Calculated properties

We ran HISS on Bi substituting for Te in AgInTe2 (I-42d) (1 in 16) (remark: doubtful) and found that its calculated widest gap near the Fermi level is 0.583 eV and its calculated gap between filled and empty levels is 0.583 eV. In experiments on undoped AgInTe2 (I-42d), the band gap is 0.96 eV.

We ran MACE-MPA-0 (machine-learned potential) on a neutral Ru-on-Ni antisite defect (RuNi) (site 2 of 3) in triclinic Nb$_{2}$Ru$_{3}$Ni$_{3}$Al$_{4}$ (P1, #1) (36-atom supercell, referenced to the pure elements) and found that its defect formation energy is -0.36 eV.

We ran HSE on the (0001) Ni3Sn-type Ni$_{3}$In surface (d$_{slab}$ = 10.4 Å) and found that its density of states within about 0.2 eV of the Fermi level is 0.240 states/eV per atom, its spin polarisation near the Fermi level is -8.86 % and its largest spin moment on one atom is 0.921 μB.

We ran GGA-PBEsol on Fe3ZnSb8 (P2/m) and found that its lattice constant a is 5.778 Å, its lattice constant b is 3.283 Å and its lattice constant c is 13.05 Å.